[LDA] BaCoSiO6 (space group P312) (remark: not the ground state; doubtful): cell volume per atom = 12 Å³ per atom
[MACE-MPA-0 (machine-learned potential)] BaCd3Se4 (space group P63/mmc): cell volume per atom = 27 Å³ per atom
[r2SCAN] GaPOS3 (space group P1): cell volume per atom = 21 Å³ per atom
[PBEsol] lithium silver gold selenide Li4AgAu3Se4 (space group C2/m): cell volume per atom = 21 Å³ per atom
[optPBE-vdW] titanium niobium copper silicide TiNbCu2Si4 (space group P4mm): cell volume per atom = 14 Å³ per atom
[SCAN] half-Heusler LuPtBi (space group F-43m): cell volume per atom = 24 Å³ per atom
[PBEsol] Ba2Ni3Ga (space group Pmm2): cell volume per atom = 22 Å³ per atom
[SCAN+rVV10] zinc telluride ZnTe: cell volume per atom = 28 Å³ per atom [experimental value: volume = 28.08 Å³/atom (diffraction)]
[PBEsol] Cu2In2S3O (space group Cm): cell volume per atom = 20 Å³ per atom
[WC] half-Heusler TiIrAs (space group F-43m): cell volume per atom = 17 Å³ per atom
[PBEsol] β-CuCNS (space group P6_3mc), ε_biax = -1% in the (10-10) plane: cell volume per atom = 16 Å³ per atom [experimental value: unstrained CuCNS (Pbca): volume = 16.53 Å³/atom (diffraction)]
[LDA] MgSn2 (space group R-3m): cell volume per atom = 26 Å³ per atom
[PBEsol] magnesium cadmium zinc telluride Mg2CdZnTe4 (space group Cm): cell volume per atom = 32 Å³ per atom
[BEEF-vdW] Li3Sn (space group Fm-3m), at 3 GPa: cell volume per atom = 16 Å³ per atom
[r2SCAN+D4] In4AlPAs4 (space group Imm2), +1% uniaxial strain along [100]: cell volume per atom = 27 Å³ per atom
[HSE06] intermetallic ZrPd2In (space group P6_3/mmc): cell volume per atom = 19 Å³ per atom
[SCAN] TiWNiAl (space group F-43m): cell volume per atom = 14 Å³ per atom
[PBEsol+D3(BJ)] SiC (space group Cmmm), ε_biax = -0.8% in the (001) plane: cell volume per atom = 14 Å³ per atom [experimental value: unstrained SiC (24-layer polytype, R3m): volume = 10.37 Å³/atom (diffraction)]
[PET-MAD-S 1.6 (machine-learned potential)] SrBrCl (space group P4/mmm), (2,2) superlattice: cell volume per atom = 31 Å³ per atom
[r2SCAN] cesium zinc arsenide CsZnAs (space group P4/nmm): cell volume per atom = 29 Å³ per atom
[WC] calcium zinc silicide CaZnSi (space group C2/m): cell volume per atom = 19 Å³ per atom
[r2SCAN] sodium lithium strontium selenide NaLi3Sr2Se4 (space group Cm): cell volume per atom = 24 Å³ per atom
[r2SCAN] zinc molybdenum nitride ZnMoN2 (space group P6_3mc): cell volume per atom = 10 Å³ per atom
[PBEsol] Cu2CdSiSeTe3 (space group Cm), uniaxial strain ∥ [100]: -3%: cell volume per atom = 26 Å³ per atom